Computed values

Q: What does PBE+D3(BJ) give for cadmium chloride (CdCl2) (R-3m) (+3% biaxial strain in the (0001) plane) (remark: without LO-TO splitting)?
A: The highest optical phonon frequency at Γ is 216 cm-1.

As measured, Pt (Fm-3m) has a volume of 15.09 Å³/atom (diffraction).
Task: estimate the rSCAN result for platinum (Pt) (Fm-3m).
Answer: cell volume per atom 15.3 Å³ per atom

Experiment gives ZnO (F-43m) a band gap of 3.27 eV (zinc blende).
Task: estimate the PBE result for zinc-blende ZnO.
Answer: calculated E_g (direct) 0.631 eV

Task: estimate the PET-OMat-S (machine-learned potential) result for CaSnPbCl6 (P312) (remark: without LO-TO splitting).
Answer: highest optical phonon frequency at Γ 226 cm-1

Q: What does LDA give for a 2D form of In3GaTe4?
A: The ionization energy is 5.62 eV.

Q: What does PBE give for GeZrTi2O8 (I-4m2) (on the lattice of HfZrTi2O8)?
A: The hole effective mass (harmonic mean over directions) is 2.066 mₑ.

Q: What does WC+SOC give for manganese telluride (MnTe) (P63/mmc)?
A: The net spin moment is 0.00 Bohr magnetons per atom.

Q: What does PBE+D3(BJ) give for Ca2CdZnO4 (P4/mmm)?
A: The E_f is -2.11 eV/atom.

Q: What does PET-OMat-S (machine-learned potential) give for PtCoNi2Si8 (R3m) (at 6 GPa)?
A: The cell volume per atom is 13.4 Å³ per atom.

Task: estimate the PBEsol result for a 2D form of GeBi2Te4 (+2% uniaxial strain along a shortest lattice vector) (remark: doubtful).
Answer: ionization energy 4.67 eV

Q: What does PBE give for Mg2TiGeO6 (R3) (-3% biaxial strain in the (0001) plane, other dimensions held) (remark: doubtful: the differences between the cells may be largely numerical noise or rounding)?
A: The CBM effective mass is 1.63 mₑ.

Task: estimate the r2SCAN result for BaSrTiSnO6 (Pmmm) (at 7.5 GPa).
Answer: lowest optical-branch frequency at the BZ center (negative for an imaginary mode) -148.5 cm-1

Task: estimate the PBE result for Pb2TiMoO6 (Fm-3m).
Answer: mass density 8.510 g/cm3, avg. NN distance r_NN 2.162 Å, lattice parameter a 7.993 Å and ⟨d_NN⟩ (Pb site, 12-fold coordination) 2.826 Å

Q: What does r2SCAN+rVV10 give for Pb3HfZr2O9 (P3m1)?
A: The CBM effective mass is 0.36 mₑ.

Task: estimate the SevenNet-0 (machine-learned potential) result for SnSi3 (Pmma) (+4.5% uniaxial strain along [010]).
Answer: cell volume per atom 23.8 Å³ per atom

In experiments on Fe (fcc, Fm-3m), the saturation moment per atom is 2.5 μB (film, metastable fcc, epitaxial, high-spin, lattice constant 3.65 A).
Task: estimate the r2SCAN result for gamma-iron.
Answer: net spin moment 2.82 Bohr magnetons per atom